Simulation summary

With rev-vdW-DF2, we obtain for rhombohedral Zn3Ni3Si (R-3m) (on the lattice of Ni3Zn3Ga) (remark: doubtful) a density of states within about 0.2 eV of the Fermi level of 0.513 states/eV per atom.
With SevenNet-0+D3(BJ) (machine-learned potential), we obtain for hexagonal WSSe (P-6m2) (remark: without LO-TO splitting) a top optical phonon of 399 cm⁻¹. Experimentally, WSSe (Janus 2H-type monolayer, P3m1) has a highest zone-centre phonon of 423 cm⁻¹ (monolayer, 10 K, Raman).
Calculations on monoclinic Co2SbAsS2 (P2_1) with r2SCAN+rVV10 yield a hole mass (harmonic mean over directions) of 0.528 m_e and an energy of mixing from CoAsS and CoSbS in the Pca21 structure of 23.95 meV/atom.
With vdW-DF2, we obtain for rhombohedral AgRbF2 (R-3m) an elastic Debye temperature of 120.1 K.
Calculations on monoclinic Ga4In2AuAgLa2 (C2) (+1.6% biaxial strain in the (001) plane) with DFT-PBEsol (remark: without LO-TO splitting) yield a top optical phonon of 223 cm⁻¹.
With optB86b-vdW+SOC, we obtain for monoclinic MnAgO2 (C2/m) (remark: not the ground state) a density of states within about 0.2 eV of the Fermi level of 0.112 states/eV per atom, a largest spin moment on one atom of 3.601 μB and a largest orbital moment on one atom, in size of 0.005 μB.
With DFT-r2SCAN, we obtain for triclinic AlGaCdSSe3 (P1) (-1% biaxial strain in the (001) plane) an energy relative to the unstrained cell of 0.702 meV/atom and a mean in-plane stress, positive in tension of -0.451 GPa.
With DFT-PBEsol, we obtain for SnBiF5 (C2/c) a lattice constant a of 9.640 Å, a lattice constant b of 7.488 Å, a lattice constant c of 8.728 Å, a density of 4.853 g/cm³, a mean distance to the nearest neighbour of 2.201 Å and a β of the conventional cell of 113.3 °.
Calculations on CaRh4P3 (P4/mmm) with DFT-PBEsol yield a lowest optical phonon at the zone centre (negative if imaginary) of 94.20 cm⁻¹, a resistivity from phonons at 300 K (in the basal plane) of 17.89 μΩ cm, a resistivity from phonons at 300 K (along c) of 18.55 μΩ cm, an electron-phonon coupling constant λ of 0.228 and an electrons' mean free path at 300 K of 13.86 nm.
With DFT-r2SCAN, we obtain for antifluorite dirubidium telluride (Fm-3m) a lowest optical phonon at the zone centre (negative if imaginary) of 70.98 cm⁻¹, a mean lattice thermal conductivity at 300 K of 1.886 W/(m K) and a mean lattice thermal conductivity at 300 K with a single isotope of each element of 1.899 W/(m K).
Calculations on monoclinic CdAg2GeSeTe3 (Cm) with DFT-PBEsol yield a theoretical band gap of 0.00 eV.
With DFT-HSE06, we obtain for SrPtGe3 (I4mm) (+3.6% uniaxial strain along [001]) (remark: without LO-TO splitting) a top optical phonon of 215 cm⁻¹.
With DFT-r2SCAN, we obtain for Zn6S3Se2Te (P-4m2) a mean electron mass of 0.16 electron masses.
With SCAN, we obtain for L10 IrV (P4/mmm) a volume of 13.3 Å³ per atom. Measurements on it find a volume of 13.79 Å³/atom (diffraction).
Calculations on tetragonal ordered In0.4Al0.6As (I-4m2) with revPBE0 yield a theoretical smallest direct gap of 2.430 eV.
With DFT-PBEsol, we obtain for A-type Lu2O3 (P-3m1) a highest zone-centre vibration of the computed cell of 614.7 cm⁻¹.